rev-vdW-DF2 gives AlRhF6 [R-3] (remark: doubtful) an electron effective mass of 5.96 electron masses.

r²SCAN predicts that rock-salt GaN [Fm-3m] (-3% biaxial strain in the (111) plane) (remark: without LO-TO splitting) has a highest zone-center phonon of 322 cm⁻¹. Measurements on unstrained GaN (F-43m) find a highest zone-centre phonon of 552 cm⁻¹.

EAM (force field) predicts that full-Heusler Co2FeAl (biaxial ε_∥ = -1%, (001) plane) has a volume of 12.1 Å³ per atom.

HISS gives YCoIn2 [Cmcm, no. 63] a theoretical band gap of 0.00 eV.